DFT results

Compound  Space group  Functional  ΔEf [eV/atom]  experimental value
NbS2BrCl  Cm, #8  r2SCAN+D4  -1.0  -
ordered InI0.5Br0.5  Fm-3m, #225  r2SCAN+rVV10  -0.6  -
Y4PtTe3  Pm-3m, #221  PBEsol  -1.2  -
Fe3O4  Imma, #74  r2SCAN+U  -1.6  Fe3O4 (magnetite, Fd-3m): formation enthalpy -1.6559 eV/atom (298.15 K)
Ca3Y(BO3)3  Amm2, #38  r2SCAN  -3.2  -
α-AgGaO2  R-3m  HSE06  -1.3  -
Y2Mg3P4  P6_3mc, #186  r2SCAN  -1.2  -
NaNH2  Ama2  r2SCAN+rVV10  -0.4  NaNH2 (Fddd): formation enthalpy -28.4 kcal/mol, or -0.308 eV/atom (298 K)
(SCl2)(I2)  C2/c, #15  rev-vdW-DF2  -0.1  -
delafossite AgLuO2  R-3m  r2SCAN+rVV10  -2.5  -
BaMg3In2  P6/mmm, #191  r2SCAN  -0.3  -
InAsF6  R-3  r2SCAN+rVV10  -2.3  -
CuAl2O4 spinel  -  r2SCAN  -2.5  formation enthalpy -2.6984 eV/atom (298 K)
NH4LiCl2  Pna2_1, #33  PBEsol  -1.0  -
cubic LuCu5  -  r2SCAN  -0.2  formation enthalpy -113 kJ/mol (give or take 0.02, by direct synthesis calorimetry)
GeSe  Cmcm, #63  r2SCAN+rVV10  -0.2  GeSe (Pnma): formation enthalpy -50.3 kJ/mol (298.15 K, fluorine combustion calorimetry)